Pb4SiO4Br4 (P21/c): calculated and measured properties

Volume: experiment: 23.57 Å³/atom (diffraction) | calculated: r2SCAN 24.12 Å³/atom; r²SCAN+rVV10 23.32 Å³/atom